{"formula": "M'-YTaO4", "sg": "P2/c", "measured": "a = 5.11, c = 5.292 Å (XRD, on the paper's own axes)", "xc": "DFT-PBEsol", "cell length a [Å]": 5.100, "lattice constant b [Å]": 5.419, "unit cell dimension c [Å]": 5.284, "β angle [°]": 96.69}
{"formula": "LiSrBO3", "sg": "P21/c", "measured": "a = 6.476, b = 6.684 Å (diffraction, on the paper's own axes)", "xc": "DFT-HSE06", "cell length a [Å]": 6.596, "lattice constant b [Å]": 6.638, "unit cell dimension c [Å]": 7.795, "β angle [°]": 123.76}
{"formula": "orthorhombic Ba3Ho2P4S16", "sg": "Pbcn, #60", "measured": "a = 19.088, b = 10.248, c = 12.565 Å (293 K, diffraction, on the paper's own axes)", "xc": "revPBE+D3", "cell length a [Å]": 18.828, "lattice constant b [Å]": 10.126, "unit cell dimension c [Å]": 12.447}
{"formula": "orthorhombic SbSBr (antimony sulfobromide)", "sg": "Pnma, #62", "measured": "a = 8.2, b = 3.95, c = 9.7 Å (diffraction, on the paper's own axes)", "xc": "AM05", "remark": "it relaxed far from the starting structure", "cell length a [Å]": 8.271, "lattice constant b [Å]": 3.920, "unit cell dimension c [Å]": 11.027}
{"formula": "B2 PdAl", "measured": "a = 3.03 Å (B2, phase stable above 700 C)", "xc": "DFT-r2SCAN", "cell length a [Å]": 3.059}
{"formula": "A15 Mo3Al", "sg": "Pm-3n", "measured": "a = 4.95 Å (A15)", "xc": "DFT (LDA)", "cell length a [Å]": 4.888}
{"formula": "rhodochrosite (manganese carbonate)", "sg": "R-3c, #167", "measured": "a = 4.777, c = 15.66 Å (rhodochrosite, synthetic)", "xc": "r2SCAN+D4", "cell length a [Å]": 4.763, "unit cell dimension c [Å]": 15.492}
{"formula": "orthorhombic CeRhAs", "sg": "Pnma, #62", "measured": "a = 7.535, b = 4.308, c = 7.365 Å (diffraction, on the paper's own axes)", "xc": "RPBE", "cell length a [Å]": 7.698, "lattice constant b [Å]": 4.436, "unit cell dimension c [Å]": 7.309}
{"formula": "tetragonal SrO2 (strontium peroxide)", "sg": "I4/mmm, #139", "measured": "a = 5.03 Å (CaC2 type, larger face-centred tetragonal cell)", "xc": "DFT (LDA)", "cell length a [Å]": 3.475, "unit cell dimension c [Å]": 6.463}
{"formula": "Cs3As", "sg": "P63cm", "measured": "a = 10.783, c = 11.147 Å (single crystal, 293 K, single-crystal X-ray diffraction)", "xc": "vdW-DF2", "cell length a [Å]": 11.289, "unit cell dimension c [Å]": 11.619}
{"formula": "orthorhombic YCu2", "sg": "Imma, #74", "measured": "a = 4.308, b = 6.891, c = 7.303 Å (diffraction, on the paper's own axes)", "xc": "DFT-PBEsol", "cell length a [Å]": 4.223, "lattice constant b [Å]": 6.737, "unit cell dimension c [Å]": 7.227}
{"formula": "2H-molybdenum diselenide", "measured": "a = 3.287, c = 12.929 Å (drysdallite)", "xc": "DFT (LDA)", "cell length a [Å]": 3.248, "unit cell dimension c [Å]": 12.741}
{"formula": "antifluorite diberyllium boride", "sg": "Fm-3m, #225", "measured": "a = 4.67 Å (cubic)", "xc": "SCAN", "cell length a [Å]": 4.565}
{"formula": "pyrite-type manganese diselenide", "measured": "a = 6.43 Å (cubic)", "xc": "r2SCAN+rVV10", "cell length a [Å]": 6.367}
{"formula": "galena (PbS)", "sg": "Fm-3m", "measured": "a = 5.94 Å (cubic)", "xc": "PBE0", "cell length a [Å]": 5.966}
{"formula": "rhombohedral NiCO3 (nickel carbonate)", "sg": "R-3c, #167", "measured": "a = 4.598, c = 14.723 Å (calcite type, 299 K, X-ray diffraction)", "xc": "MS2", "cell length a [Å]": 4.592, "unit cell dimension c [Å]": 14.654}